Formula & Space group & System & measured & Functional & Remark & Result \\
\hline
orthorhombic BFeIr & Fdd2 & - & - & r²SCAN+rVV10 & - & N(E) within ~0.4 eV of EF 0.472 states/eV per atom; spin polarization near the Fermi level -53.92 %; largest local magnetic moment (spin contribution) 2.973 Bohr magnetons \\
wurtz-stannite Cu2MgS4Si & - & - & band gap = 3.2 eV (powder, UV/Vis/NIR diffuse reflectance) & DD-r²SCANH & - & calculated largest energy gap near the Fermi level 3.340 eV; calculated energy gap between occupied and unoccupied states 3.340 eV \\
triclinic Ni3Si4 & P-1 & neutral V_Si (6-fold site), 35-atom cell, Ni-rich & - & PBEsol & - & defect formation energy 1.72 eV \\
Cr3W & - & (110) thin film, about 8 Å thick, with Fe for the outermost Cr & - & r²SCAN & doubtful & net magnetization 0.96 μ_B/atom \\
Pt2Se3Te & P2/m & sheet, 1 layer & - & optB88-vdW & - & EA 4.74 eV \\
tetragonal AuIr2Ti2 & P4/mbm & Co_Ir, 1 in 12 & - & r²SCAN & - & energy of substitution 1.14 eV \\
tetragonal AlCo2Zr2 & P4/mbm & (100) face, 13.7 Å film & - & r²SCAN & - & N(E) within ~0.2 eV of EF 0.795 states/eV per atom \\
Y2CoNi3Si2Ge2 & I212121 & - & - & r²SCAN & - & formation energy per atom -0.77 eV/atom \\
Ba2SrCa & P4mm & - & - & BLYP & - & N(E) within ~0.4 eV of EF 1.167 states/eV per atom \\
Ti4RuNi3Si4 & Pm & neutral Ru-on-Ti antisite (site 1 of 4), 24-atom cell, from the pure elements & - & r²SCAN & - & defect formation energy 0.86 eV \\
rhombohedral Co8V5 & R-3m & (10-11) face, 7.8 Å film & - & PBEsol & doubtful & mean NN distance 2.326 Å; extent of the slab's atomic coordinates along the surface normal 7.196 Å; minimum atomic pair distance r_min 2.239 Å \\
tetragonal Br5Fr4Tl & I4 & (100) face, 11.3 Å film & - & r²SCAN & - & surface formation energy 0.12 J m-2 \\
tetragonal Si4VW & P4/mmm & - & - & r²SCAN & - & N(E) within ~0.4 eV of EF 0.288 states/eV per atom \\
orthorhombic GaTi3Zn2 & Cmmm & (100) face, 5.9 Å film & - & PBEsol & - & surface formation energy 1.91 J m-2 \\
tetragonal AlBaSnZn2 & I4mm & - & - & r²SCAN & - & lattice parameter along the a axis 4.638 Å; c lattice constant 11.21 Å \\
YScFe2CGe2 & Cm & neutral Y interstitial, 28-atom cell & - & r²SCAN & - & maximum host-atom displacement 2.985 Å \\
MgC2 & P42/mnm & - & - & r²SCAN & - & calculated band gap 2.90 eV \\
hexagonal CHf2Se & P63/mmc & (11-20) face, 8.5 Å film & - & HSE06 & - & work function φ 3.73 eV \\
manganese(II) nitride & - & (101) thin film, about 11 Å thick, with Cd for the outermost Mn & - & HSE03 & doubtful: this k-mesh is coarse for a metal & work function φ 3.85 eV \\
orthorhombic CuLaS2 & Pnma & (100) face, 7.2 Å film & - & r²SCAN+SOC & - & calculated smallest direct gap 2.148 eV \\
hexagonal AlB2N3 & P63/mcm & - & - & r²SCAN+rVV10 & - & mean atomic volume 11.0 Å³/atom \\
orthorhombic CuGa4Ni & Fmmm & Li_Ni, 1 in 4 & - & PBEsol & - & N(E) within ~0.4 eV of EF 0.397 states/eV per atom \\
cubic Co2MgNb & Fm-3m & (110) face, 6.3 Å film & - & r²SCAN & - & N(E) within ~0.2 eV of EF 0.709 states/eV per atom; spin polarization near the Fermi level -25.16 %; largest local magnetic moment (spin contribution) 1.404 Bohr magnetons \\
tetragonal AgPd2V & P4/mmm & (110) face, 3.9 Å film & - & r²SCAN & - & net magnetization 0.62 μ_B/atom \\
AgCo2NiF8 & Cmmm & - & - & r²SCAN & not the ground state & lattice parameter along the a axis 6.649 Å; unit cell dimension b 6.772 Å; c lattice constant 6.506 Å; mass per unit volume 4.947 g/cm³; mean NN distance 1.994 Å; minimum atomic pair distance r_min 1.923 Å \\
MgY2CoC & P4/mmm & - & - & HSE06 & - & elastic stiffness constant C33 296.2 GPa; elastic stiffness constant C44 56.24 GPa; Poisson's ratio (Voigt–Reuss–Hill average) 0.263 \\
SrAg7Zn5 & C2 & neutral Ag vacancy (next to 7 Ag, 1 Sr and 6 Zn), 26-atom cell & - & r²SCAN & - & N(E) within ~0.4 eV of EF 0.346 states/eV per atom \\
hexagonal Pd6ScSn2 & P-62m & neutral Sc_Pd (13-fold site), 27-atom cell, from the pure elements & - & PBEsol & - & defect formation energy -0.33 eV \\
monoclinic N2Rb2Te & C2/c & neutral V_Te, 30-atom cell, from the pure elements & - & PBEsol & doubtful: the cell isn't fully relaxed & defect formation energy 2.92 eV \\
orthorhombic Mn5Nb6Ru & Immm & neutral V_Mn (site 1 of 3), 24-atom cell, from the pure elements & - & r²SCAN & - & defect formation energy 1.31 eV \\
trigonal IrLa3Ni2Sn3 & P31m & - & - & vdW-DF2 & - & N(E) within ~0.4 eV of EF 0.521 states/eV per atom \\
monoclinic Mn3NaO6 & C2/m & (010) face, 12.6 Å film & - & SOGGA & - & largest local magnetic moment (spin contribution) 3.507 Bohr magnetons \\